Calculated properties

Task: estimate the PBE result for ordered W0.75Mo0.25O3 (Pmm2).
Answer: lattice constant a 5.348 Å, lattice constant b 10.70 Å, lattice constant c 4.020 Å, density 6.060 g/cm³, mean distance to the nearest neighbour 1.831 Å and shortest distance from W to its first shell of neighbours 1.765 Å

Task: estimate the PET-MAD-S 1.6 (machine-learned potential) result for HfZrSi2O8 (I-4m2) (ε_[100] = +2.4%, uniaxial).
Answer: volume 11 Å³ per atom

Q: What does r2SCAN+rVV10 give for Hf2Ti3O10 (R-3m) (at 15 GPa)?
A: The calculated smallest direct gap is 2.048 eV.

Q: What does PBEsol give for Al3PAs2 (Imm2)?
A: The static permittivity is 11.

Q: What does optB88-vdW give for Y2VN2O2 (P-6m2) (at 2.5 GPa)?
A: The net moment is 0.1 μB per atom.

Task: estimate the PBEsol result for Ag.
Answer: density 10.77 g/cm³, mean distance to the nearest neighbour 2.866 Å, lattice constant a 4.052 Å and mean distance from the Ag site to its 12 nearest neighbours 2.866 Å
In the lab, it shows a density of 10.5 g/cm³ (pure) and a = 4.085 Å.

Q: What does PBEsol give for ordered Sn0.5Si0.5O2 (C2/m) (under biaxial strain of -2% in the (100) plane)?
A: The volume is 19 Å³ per atom.

Task: estimate the r2SCAN result for SrPbZrNbO6 (P4mm) (at 5 GPa).
Answer: density of states within about 0.2 eV of the Fermi level 0.351 states/eV per atom

Task: estimate the PBEsol result for AuO2 (Fd-3m).
Answer: volume 16 Å³ per atom

Task: estimate the PBEsol result for Re2MoO9 (rhenium molybdenum oxide) (Cmmm).
Answer: volume 15 Å³ per atom

Task: estimate the PBEsol result for Sr3ZrSn2O9 (strontium zirconium tin oxide) (Cmmm) (+2% (010) biaxial strain, out-of-plane dimension fixed) (remark: doubtful).
Answer: hole mass (harmonic mean over directions) 1.148 m_e

Q: What does MACE-MPA-0 (machine-learned potential) give for Ag2TaNbO6 (R3)?
A: The lowest optical phonon at the zone centre (negative if imaginary) is 60.54 cm⁻¹.

Q: What does MACE-MPA-0 (machine-learned potential) give for InNbS4 (indium niobium sulfide) (I-4)?
A: The shear modulus (Hill average) is 9.95 GPa, the Young's modulus (Hill average) is 24.50 GPa, the elastic constant C11 is 26.06 GPa, the elastic constant C12 is 4.59 GPa, the elastic constant C13 is 11.60 GPa and the elastic constant C33 is 32.51 GPa.

Q: What does r2SCAN give for IrRuSi2 (iridium ruthenium silicide) (Pmn2_1) (remark: doubtful: it includes the strain energy of another functional's geometry)?
A: The energy of formation is -0.7 eV per atom.

Q: What does LDA give for GaInAsBi (R3m) (remark: doubtful)?
A: The shear modulus (Hill average) is 24.01 GPa, the Young's modulus (Hill average) is 62.32 GPa, the elastic constant C11 is 86.92 GPa, the elastic constant C12 is 36.93 GPa, the elastic constant C13 is 29.13 GPa and the elastic constant C33 is 98.67 GPa.

Task: estimate the HSE06@PBE result for Pb2ZnCl6 (I4/mmm).
Answer: calculated smallest direct gap 4.005 eV

Q: What does PBE give for TiNbV2N4 (titanium niobium vanadium nitride) (P3m1)?
A: The energy of formation is -1.2 eV per atom.

Task: estimate the r2SCAN result for BiPFe2O6 (R3m) (without spin polarization) (remark: doubtful: it includes the strain energy of another functional's geometry).
Answer: energy relative to the ferromagnetic start 1060 meV per Fe atom

Q: What does PBE+D3(BJ) give for ordered InSe0.75S0.25 (P3m1)?
A: The hole mass (harmonic mean over directions) is 0.148 m_e, the shear modulus (Hill average) is 16.00 GPa, the Young's modulus (Hill average) is 40.49 GPa, the elastic constant C11 is 67.35 GPa and the elastic constant C12 is 23.44 GPa.

Q: What does LDA give for V2Al5 intermetallic (P4/mbm) (ε_[100] = +0.5%, uniaxial)?
A: The density of states within about 0.4 eV of the Fermi level is 0.609 states/eV per atom.

Q: What does PET-OMat-S (machine-learned potential) give for Na2ClI (R-3m)?
A: The volume is 29 Å³ per atom.

Q: What does r2SCAN give for H2HgSnO4 (Pmc21) (-1% biaxial strain in the (001) plane)?
A: The lattice constant a is 3.239 Å, the lattice constant b is 4.866 Å, the lattice constant c is 11.14 Å, the density is 7.287 g/cm³, the mean distance to the nearest neighbour is 1.435 Å and the shortest distance from Hg to its first shell of neighbours is 2.269 Å.

Q: What does r2SCAN give for InGaP2 (P-4m2) (on the lattice of InGaAs2)?
A: The calculated smallest direct gap is 0.883 eV.
When unstrained InGaP2 (alloy, F-43m) is measured, the band gap is 1.9 eV (295 K).

Q: What does PBE0@PBE give for Cs2InBiBrCl5 (I4mm) (ε_[001] = -0.75%, uniaxial) (remark: doubtful: the k-points may have missed a band edge, or a crossing of bands)?
A: The calculated band gap is 2.5 eV.

Task: estimate the PBEsol result for YAlN2 (P-4m2).
Answer: bulk modulus 146 GPa

Q: What does HSE06@PBE give for MgGeSn2N4 (C2) (applied [001]–[010] shear of +3%)?
A: The calculated band gap is 1.5 eV.

Q: What does PBE give for RuAg2 intermetallic (Fm-3m) (using the RuCu2 cell parameters)?
A: The mean distance to the nearest neighbour is 2.488 Å and the mean distance from the Ag site to its 4 nearest neighbours is 2.488 Å.

Task: estimate the PBE result for CrVO4 (chromium vanadium oxide) (Cmmm) (ε_[001] = -3%, uniaxial).
Answer: lattice constant a 6.419 Å, lattice constant b 6.491 Å, lattice constant c 2.795 Å, density 4.760 g/cm³, mean distance to the nearest neighbour 1.902 Å and shortest distance from O to its first shell of neighbours 1.902 Å

Q: What does PBEsol give for alpha-BaSnP2O8 (ε_[001] = +1.6%, uniaxial)?
A: The lattice constant a is 8.187 Å, the lattice constant b is 5.239 Å, the lattice constant c is 8.003 Å, the density is 4.328 g/cm³, the mean distance to the nearest neighbour is 1.683 Å and the shortest distance from Sn to its first shell of neighbours is 2.009 Å.
In the lab, BaSnP2O8 (C2/m) shows a = 8.214, b = 5.246, c = 7.894 Å (single crystal, single-crystal X-ray diffraction, on the paper's own axes). In the lab, unstrained BaSnP2O8 (C2/m) shows a density of 4.369 g/cm³ (single crystal, 298 K, X-ray density, single-crystal X-ray diffraction).

Q: What does LDA give for zinc-blende ZnS (F-43m) (under biaxial strain of -2% in the (001) plane)?
A: The static permittivity is 9.
Experimentally, unstrained ZnS (sphalerite, F-43m) has a static permittivity of 8.3 (at 10^12 Hz).

Q: What does Tersoff (force field) give for R8 Ge (R-3) (under biaxial strain of +2% in the (0001) plane)?
A: The energy relative to the unstrained cell is 33.51 meV/atom and the mean in-plane stress, positive in tension is 5.378 GPa.

Q: What does rVV10 give for NbReMo2S8 (P-6m2)?
A: The elastic constant C33 is 62.91 GPa, the elastic constant C44 is 12.34 GPa and the Poisson's ratio (Hill average) is 0.289.